Computed values

compound, symmetry, case, method, volume [Å³ per atom], measured
rhombohedral Al3FeZr2, R-3m, spins parallel, DFT-PBEsol, 16, -
C2H8FN4O4P, Cc, at 1.5 GPa, PET-MAD-S 1.6+D3(BJ) (machine-learned potential), 8, "C2H8FN4O4P (Cc) at ambient pressure: volume 9.40 Å³/atom (120 K, diffraction)"
triclinic C26H12Se8, P-1, -, rVV10, 14, -
monoclinic HfN4VZr2, C2, spins ferromagnetic, DFT-PBEsol, 11, -
SrCuSe2, Cmcm, +1.2% biaxial strain in the (001) plane, DFT-PBEsol, 26, -
Ca2Nb2O7, C2/m, -, DFT-HSE06, 16, "Ca2Nb2O7 (Pna21): volume 12.73 Å³/atom (293 K, diffraction)"
MgCd2HgTe4, P3m1, P3m1 order with 20% unlike pairs, DFT-PBEsol, 34, -
hexagonal Au2Ti, P6/mmm, -, optB86b-vdW, 17, Au2Ti (I4/mmm): volume 16.74 Å³/atom (diffraction)
monoclinic Al4Co4NbTaTi2, Cm, -, DFT-PBEsol, 14, -
C10H18, P21/c, at 1.5 GPa, HSE06+D3, 7, "C10H18 (P21/c) at ambient pressure: volume 7.68 Å³/atom (100 K, diffraction)"
tetragonal As6Ca4Cu8GeSi, I-42m, -, HSE03, 18, -
tetragonal Al2CoRu, P4/mmm, -, WC, 12, -
rhombohedral La2MgO6Si, R-3, -, DFT-HSE06, 11, -
cubic AlAu4Ga3Zr4, P-43m, +2% uniaxial strain along [001], DFT-PBEsol, 20, -
orthorhombic NbSe8Ta2W, Pmm2, -, rev-vdW-DF2, 22, -
In2Ga2STe3, P3m1, -, r2SCAN+D3(BJ), 31, -
cubic neptunium monotelluride, Fm-3m, -, PET-OMat-S (machine-learned potential), 30, -
trigonal Ag2BiIn5Ni2, P3m1, -3% biaxial strain in the (0001) plane, r2SCAN+rVV10, 20, -
tetragonal AlGa3La12, P4/mmm, -, PET-OMat-S (machine-learned potential), 30, -
Sc4IrAg2Zn, R-3m, -, DFT-r2SCAN, 19, -
SnGeSeTe, Pmmm, at 4 GPa, DFT-PBEsol, 25, -
15R-silicon carbide, R3m, -, DFT-r2SCAN, 10, SiC (P3m1): volume 10.34 Å³/atom (diffraction)
tetragonal Be2Hg2MgSe5, I-4m2, -, DFT-HSE06, 23, -
rhombohedral Mo3Sb2V3, R32, -, DFT-r2SCAN, 16, -